First-principles data

## Fe3Co2Be (P4/mmm)
r2SCAN meta-GGA results
shear modulus: 85 GPa
Young's modulus: 219 GPa

## CaPt$_3$O$_6$ (Cmmm, #65)
r2SCAN meta-GGA results
shear modulus: 73 GPa
Young's modulus: 195 GPa

## LuThO3F (R-3m)
r2SCAN meta-GGA results
shear modulus: 81 GPa
Young's modulus: 211 GPa

## Sr$_2$FeCo$_2$NiP$_4$ (P$\bar{4}$m2, #115)
r2SCAN meta-GGA results
shear modulus: 44 GPa
Young's modulus: 114 GPa

## Ni$_2$ScO$_3$ (P2$_1$/m, #11)
r2SCAN+U results
shear modulus: 53 GPa
Young's modulus: 144 GPa

## Fe$_2$Ni (Pnma, #62)
r2SCAN meta-GGA results
shear modulus: 40 GPa
Young's modulus: 111 GPa

## Sc2Ge2NF13 (P-1)
r2SCAN+rVV10 results
shear modulus: 24 GPa
Young's modulus: 58 GPa

## Th$_2$W$_2$O$_7$ (Fd$\bar{3}$m, #227)
r2SCAN+U results
shear modulus: 87 GPa
Young's modulus: 228 GPa

## Li$_6$Ba$_6$BeB$_{47}$ (P4mm, #99)
r2SCAN meta-GGA results
shear modulus: 119 GPa
Young's modulus: 279 GPa

## HfMn$_3$Co$_4$ (Im$\bar{3}$m, #229)
r2SCAN meta-GGA results
shear modulus: 97 GPa
Young's modulus: 246 GPa

## anti-Ruddlesden-Popper Ba$_4$Sb$_2$O
r2SCAN meta-GGA results
shear modulus: 23 GPa
Young's modulus: 57 GPa

## Hf$_3$Ti$_4$Fe$_{16}$In (P$\bar{4}$3m, #215)
r2SCAN meta-GGA results
shear modulus: 88 GPa
Young's modulus: 221 GPa

## SrC2 (P2)
DFT (PBEsol) results
shear modulus: 20 GPa
Young's modulus: 53 GPa

## Y$_2$Zr$_2$O$_7$ (P$\bar{1}$, #2)
r2SCAN meta-GGA results
shear modulus: 93 GPa
Young's modulus: 238 GPa

## Cu₂MgSiTe₄ (I4̄2m, #121)
r2SCAN meta-GGA results
shear modulus: 23 GPa
Young's modulus: 60 GPa

## Ni$_{12}$AlO$_{26}$ (R$\bar{3}$, #148)
r2SCAN meta-GGA results
shear modulus: 42 GPa
Young's modulus: 105 GPa

## CaCuF$_4$ (I4/mcm, #140)
r2SCAN+U results
shear modulus: 38 GPa
Young's modulus: 100 GPa

## P$_2$O$_5$ (P2$_1$/m, #11)
r2SCAN+rVV10 results
shear modulus: 23.6 GPa
Young's modulus: 57.6 GPa
lab value: P2O5 (amorphous): shear modulus 12.1 GPa, Young's modulus 31.1 GPa

## MgSb$_2$S$_4$ (Fd$\bar{3}$m, #227)
r2SCAN meta-GGA results
shear modulus: 21 GPa
Young's modulus: 56 GPa

## MnGe (P63/mmc)
r2SCAN meta-GGA results
shear modulus: 43 GPa
Young's modulus: 111 GPa

## V$_3$Mn$_5$NiGa$_3$ (I$\bar{4}$m2, #119)
r2SCAN meta-GGA results
shear modulus: 61 GPa
Young's modulus: 153 GPa

## Zn$_2$SbN$_3$ (Imm2, #44)
r2SCAN meta-GGA results
shear modulus: 69 GPa
Young's modulus: 180 GPa

## MoMn$_4$C$_2$ (P2$_1$, #4)
r2SCAN meta-GGA results
shear modulus: 90 GPa
Young's modulus: 215 GPa

## Pd$_2$Au$_3$ (P$\bar{3}$m1, #164)
r2SCAN meta-GGA results
shear modulus: 35 GPa
Young's modulus: 98 GPa

## Mo$_2$O$_3$ (Ia$\bar{3}$, #206)
r2SCAN+U results
shear modulus: 60 GPa
Young's modulus: 162 GPa

## ScZr$_3$B$_8$ (P6/mmm, #191)
r2SCAN meta-GGA results
shear modulus: 236 GPa
Young's modulus: 529 GPa

## coesite (SiO$_2$)
r2SCAN meta-GGA results
shear modulus: 62 GPa
Young's modulus: 156 GPa
lab value: shear modulus 60.2 GPa (polycrystal), Young's modulus 157.06 GPa (coesite, 298 K, isotropic aggregate average from single-crystal elastic constants)

## Nb$_2$MoO$_6$ (P2/c, #13)
r2SCAN+U results
shear modulus: 90 GPa
Young's modulus: 232 GPa

## LiAsF$_6$ (R$\bar{3}$, #148)
r2SCAN+rVV10 results
shear modulus: 25 GPa
Young's modulus: 59 GPa

## AlGeSe (R$\bar{3}$m, #166)
r2SCAN+rVV10 results
shear modulus: 23 GPa
Young's modulus: 57 GPa

## FeCoAl$_4$ (I4$_1$/amd, #141)
r2SCAN meta-GGA results
shear modulus: 102 GPa
Young's modulus: 250 GPa

## hexagonal Pd$_2$Si
r2SCAN meta-GGA results
shear modulus: 53 GPa
Young's modulus: 146 GPa